Computed values

Formula	Symmetry	observed	Functional	Remark	Result
PbMgPAs	R3m	-	PET-MAD-S 1.6 (machine-learned potential)	-	shear modulus (Hill average) 19.36 GPa; Young's modulus (Hill average) 51.11 GPa; elastic constant C11 78.73 GPa; elastic constant C12 41.48 GPa; elastic constant C13 25.36 GPa; elastic constant C33 84.44 GPa
ordered Sn0.5Ge0.5Se0.5Te0.5	Pmm2	-	PBEsol	-	shear modulus (Hill average) 17.95 GPa; Young's modulus (Hill average) 47.21 GPa; Poisson's ratio (Hill average) 0.315; longitudinal speed of sound in a polycrystal 3.329 km/s; transverse speed of sound in a polycrystal 1.729 km/s; elastic Debye temperature 190.8 K
fcc Cu	-	shear modulus 46 GPa (99.90% pure), Young's modulus 120 GPa (293 K, soft), C11 168.4 GPa (cubic, single crystal, 298 K), C12 124.9 GPa (single crystal, extrapolated to 0 K), C44 75 GPa (cubic, single crystal, 298 K), Poisson's ratio 0.34 (fcc, 298 K)	WC	doubtful	shear modulus (Hill average) 59.85 GPa; Young's modulus (Hill average) 161.7 GPa; elastic constant C11 222.1 GPa; elastic constant C12 160.4 GPa; elastic constant C44 93.06 GPa; Poisson's ratio (Hill average) 0.351
zinc blende HfC	-	HfC (B1 NaCl, Fm-3m): shear modulus 195 GPa (298 K); HfC (Fm-3m): Young's modulus 461 GPa (room-temperature experiment of Brown et al. 1966), Poisson's ratio 0.18 (298 K)	SevenNet-0 (machine-learned potential)	-	shear modulus (Hill average) 33.64 GPa; Young's modulus (Hill average) 94.41 GPa; elastic constant C11 196.8 GPa; elastic constant C12 145.3 GPa; elastic constant C44 40.21 GPa; Poisson's ratio (Hill average) 0.403
BiNa3	Fm-3m	-	PBEsol	-	shear modulus (Hill average) 10.07 GPa; Young's modulus (Hill average) 25.94 GPa; elastic constant C11 23.73 GPa; elastic constant C12 18.60 GPa; elastic constant C44 22.74 GPa; Poisson's ratio (Hill average) 0.287
B5AlN3Sb3	Pm	-	PET-OMAD-S (machine-learned potential)	-	shear modulus (Hill average) 30.34 GPa; Young's modulus (Hill average) 80.32 GPa
ordered Zr0.5Hf0.5N	Pmmn	-	PET-OMat-S (machine-learned potential)	-	shear modulus (Hill average) 132.9 GPa; Young's modulus (Hill average) 337.3 GPa; Poisson's ratio (Hill average) 0.269; longitudinal speed of sound in a polycrystal 6.367 km/s; transverse speed of sound in a polycrystal 3.578 km/s; elastic Debye temperature 519.1 K
RuNi3GeSi3	Pm	-	PET-OMat-S (machine-learned potential)	-	shear modulus (Hill average) 80.61 GPa; Young's modulus (Hill average) 208.8 GPa; Poisson's ratio (Hill average) 0.295; longitudinal speed of sound in a polycrystal 6.305 km/s; transverse speed of sound in a polycrystal 3.400 km/s; elastic Debye temperature 481.6 K
Se	P3_121	shear modulus 9.2 GPa (trigonal, isotropic value for single-crystal data), Young's modulus 23.4 GPa (hexagonal, isotropic average from single-crystal elastic constants, ultrasonics), C11 18.7 GPa (hexagonal, single crystal, 300 K), C12 7.1 GPa (hexagonal, single crystal, 300 K), C13 20.2 GPa (single crystal)	PBEsol	-	shear modulus (Hill average) 19.63 GPa; Young's modulus (Hill average) 48.06 GPa; elastic constant C11 36.97 GPa; elastic constant C12 10.41 GPa; elastic constant C13 28.62 GPa
Cu5Ir5YNa	Cmm2	-	PET-MAD-S 1.6 (machine-learned potential)	-	shear modulus (Hill average) 58.52 GPa; Young's modulus (Hill average) 156.0 GPa
Au3Pd	P-6m2	-	CHGNet 0.3.0 (machine-learned potential)	-	shear modulus (Hill average) 7.16 GPa; Young's modulus (Hill average) 21.05 GPa; elastic constant C11 132.1 GPa; elastic constant C12 119.8 GPa; elastic constant C13 105.9 GPa; elastic constant C33 131.7 GPa
PtPd2Cd	C2/m	-	PET-MAD-S 1.6 (machine-learned potential)	-	shear modulus (Hill average) 44.65 GPa; Young's modulus (Hill average) 122.5 GPa; Poisson's ratio (Hill average) 0.372; longitudinal speed of sound in a polycrystal 4.028 km/s; transverse speed of sound in a polycrystal 1.819 km/s; elastic Debye temperature 242.3 K
SnPbY6	P4/mmm	-	SevenNet-l3i5 (machine-learned potential)	-	shear modulus (Hill average) 12.80 GPa; Young's modulus (Hill average) 35.14 GPa; elastic constant C11 49.88 GPa; elastic constant C12 41.60 GPa; elastic constant C13 44.54 GPa; elastic constant C33 59.50 GPa
Fe3AlB	Pm-3m	-	PET-OMat-S (machine-learned potential)	-	shear modulus (Hill average) 97.59 GPa; Young's modulus (Hill average) 245.3 GPa; elastic constant C11 386.7 GPa; elastic constant C12 58.52 GPa; elastic constant C44 67.97 GPa
Si4CSn3	Pm	-	MACE-MPA-0 (machine-learned potential)	-	shear modulus (Hill average) 26.17 GPa; Young's modulus (Hill average) 70.12 GPa; Poisson's ratio (Hill average) 0.340; Vickers hardness (empirical estimate) 3.952 GPa; longitudinal speed of sound in a polycrystal 4.912 km/s; transverse speed of sound in a polycrystal 2.421 km/s
geikielite (TiMgO3)	-	-	PET-OMat-S (machine-learned potential)	-	shear modulus (Hill average) 83.30 GPa; Young's modulus (Hill average) 212.8 GPa; elastic constant C11 309.5 GPa; elastic constant C12 130.7 GPa; elastic constant C13 81.77 GPa; elastic constant C33 246.0 GPa